Computed values

When SiO<sub>2</sub> (P2<sub>1</sub>/c) is calculated with r2SCAN+rVV10, the volume is 13.5 Å^3/atom. In experiments on SiO2 (P3121), the volume is 12.58 Å³/atom (diffraction).
When HfTc2Sb (Fm-3m) (element: Sb) is calculated with PBEsol, harmonic, the PBEsol frequency of the lowest zone-center optical mode (imaginary given as negative) is 160 cm^-1, the ω<sub>max</sub>(Γ) (PBEsol, no NAC) is 192 cm^-1, the lowest cell-doubling zone-boundary phonon frequency from PBEsol (imaginary frequencies given as negative) is 103 cm^-1, the GGA-PBEsol frequency of the leading phonon instability (negative, 0 if absent) is 0 cm^-1, the upper edge of the PBEsol phonon spectrum is 224 cm^-1 and the centroid of the PBEsol phonon density of states is 163 cm^-1.
When S<sub>3</sub>O<sub>8</sub> (Cm) is calculated with an optimally tuned hybrid, the calculated band-gap energy is 8.91 eV.
We ran optB86b-vdW on BiCl<sub>3</sub> (Cmcm) and found that its net spin moment is 0.00 μ_B/atom.
When SrCu<sub>2</sub>O<sub>4</sub> (Cmmm) is calculated with DFT (r2SCAN), the ρ is 4.76 g/cc, the formation energy with respect to competing phases is 14 meV/atom and the cohesive energy of the solid is 4.45 eV atom⁻¹.
We ran DFT (r2SCAN) on NbO<sub>2</sub>I (Ama2) and found that its hole effective mass in the heaviest direction is 2.25 m₀, its energy separation between the highest and second-highest valence bands at the VBM k-point is 0.27 eV, its minimum energy separation to the next conduction band for states near the CBM is 0.26 eV, its closest approach in energy of the top valence band to the next lower band around the VBM is 0.00 eV and its average in-plane electron effective mass (r2SCAN) is 0.49 m₀.
We ran r2SCAN+rVV10 on Na<sub>3</sub>AgSn (R3m) and found that its ρ is 4.18 g/cc, its cohesive energy of the solid is 2.15 eV atom⁻¹ and its electronic DOS g(E<sub>F</sub>) is 0.214 per eV per atom.
We ran DFT (r2SCAN) on CaTiN<sub>2</sub> (P4/nmm) and found that its volume is 13.4 Å^3/atom. As measured, CaTiN2 (Pmmn) has a volume of 13.41 Å³/atom (293 K, diffraction).
We ran r2SCAN, of the electrons alone, at long wavelengths on NaCu<sub>2</sub>NbS<sub>4</sub> (P-42m) and found that its birefringence Δn is 0.543 and its refr. index is 2.096.
When Y<sub>2</sub>(CN<sub>2</sub>)<sub>3</sub> (C2/m) is calculated with r2SCAN+D4 (remark: without LO-TO splitting), the highest-frequency Γ mode without LO–TO splitting is 2108 cm^-1.
We ran r2SCAN+U on BaNiO2 (Cmcm) and found that its net spin moment is 0.00 μ_B/atom.
When ordered Zr<sub>0.5</sub>Ti<sub>0.5</sub>Te<sub>2</sub> (P2/m) is calculated with linear response in PBEsol, the electron-phonon coupling strength is 0.37.
We ran hybrid DFT (HSE06) on kesterite-type Cu<sub>2</sub>ZnGeSe<sub>4</sub> and found that its formation enthalpy is -0.50 eV atom⁻¹.
When SrCuAsN (P4/nmm) is calculated with DFT (r2SCAN), the ρ<sub>ph</sub>(300 K) along the best-conducting direction (r2SCAN) is 13.27 micro-ohm cm, the resistivity anisotropy ρ<sub>max</sub>/ρ<sub>min</sub> (r2SCAN) is 13.49, the Ziman resistivity ρ<sub>e</sub>-ph at T = 77 K (r²SCAN) is 2.82 micro-ohm cm, the temperature coefficient of the phonon-limited resistivity at 300 K is 0.38 % per K, the Drude relaxation time at 300 K (r2SCAN) is 16.6 fs and the unscreened plasma frequency ω<sub>p</sub> from the r²SCAN functional is 3.92 eV.
When Li<sub>9</sub>Cu<sub>5</sub>Si<sub>5</sub> (R3m) is calculated with r2SCAN, from the optical spectrum, the free-carrier plasma energy is 5.62 eV.
We ran DFT (r2SCAN) on YGaGe (I4<sub>1</sub>md) and found that its fraction of incident solar radiation absorbed by a flat surface is 43 %, its plasmonic quality factor −ε<sub>1</sub>/ε<sub>2</sub> at 800 nm is 0.00, its optical reflectivity at a wavelength of 800 nm is 57 %, its visible light transmittance of a film 10 nm thick is 25 % and its polarization-dependent reflectance difference (800 nm) is 3 points.
When Na<sub>2</sub>TiO<sub>3</sub> (Fddd) is calculated with hybrid DFT (HSE06), the calculated E<sub>g</sub> (direct) is 4.73 eV.
We ran DFT (r2SCAN) on AcIrIn<sub>5</sub> (P4/mmm) and found that its net spin moment is 0.00 μ_B/atom.
We ran DFT (r2SCAN) on Cs<sub>2</sub>SrPbF<sub>6</sub> (R-3) and found that its net spin moment is 0.00 μ_B/atom.
We ran PBEsol, from the optical spectrum on BaPt<sub>2</sub>B (P4/mbm) (wavelength: 633, thickness: 10) and found that its free-carrier plasma energy is 3.33 eV.
We ran full matrix elements in PBEsol, on HSE06's bands on TlLaCd<sub>2</sub>Se<sub>4</sub> (P-3m1) (carriers: electrons) and found that its μ<sub>e</sub> from full e–ph matrix elements is 250 cm2/V·s.
We ran DFT (r2SCAN) on K<sub>2</sub>Li<sub>2</sub>(SeO<sub>3</sub>)(SeO<sub>4</sub>) (Pc) and found that its formation energy with respect to competing phases is 39 meV/atom.
When HfGe2 (Cmcm) is calculated with DFT (r2SCAN), the formation enthalpy is -0.48 eV atom⁻¹.
When Mg<sub>3</sub>V<sub>2</sub>B<sub>2</sub>O<sub>4</sub> (R-3m) is calculated with DFT (r2SCAN), the calculated band-gap energy is 0.00 eV.
We ran r2SCAN+U on Mn<sub>2</sub>F<sub>5</sub> (P-1) and found that its net spin moment is 0.00 μ_B/atom.
We ran DFT-PBE on Hf4N5 (I4/m) and found that its calculated band-gap energy is 0.00 eV.
When LuCo<sub>3</sub>B<sub>2</sub> (P6/mmm) is calculated with r2SCAN+rVV10, the transport spin polarisation P<sub>t</sub> (negative for minority spin) is 21 %, the RMS Fermi velocity v<sub>F</sub>,rms is 3.78 10⁵ m/s, the minimum plasma energy ħω_p over all directions is 2.70 eV, the ρλ figure of merit is 16.4 10⁻¹⁶ Ω m², the resistivity times electron mean free path along the axis where the product is smallest is 9.7 10⁻¹⁶ Ω m² and the (ρλ)_max (worst axis) is 25.1 10⁻¹⁶ Ω m².
We ran DFT (r2SCAN) on NdTc6Si2 (I4/mmm) and found that its formation enthalpy is -0.37 eV atom⁻¹.
When Cs<sub>3</sub>CdH<sub>4</sub>F (I4/mcm) is calculated with DFT (r2SCAN), the calculated E<sub>g</sub> (direct) is 4.19 eV.
When AgAuCl<sub>4</sub> (C2/c) is calculated with optB86b-vdW, the formation enthalpy is -0.50 eV atom⁻¹.
When Li6Si2O7 (P-421m) is calculated with r2SCAN, of the electrons alone, at long wavelengths, the refr. index is 1.601 and the birefringence Δn is 0.007.
We ran G0W0@r2SCAN on Na<sub>2</sub>SnS<sub>3</sub> (C2/c) (start: r²SCAN) and found that its smallest vertical quasi-particle gap at the G₀W₀ level with an r²SCAN reference is 3.03 eV and its smallest vertical gap minus band gap by single-shot GW on r2SCAN orbitals is 0.11 eV.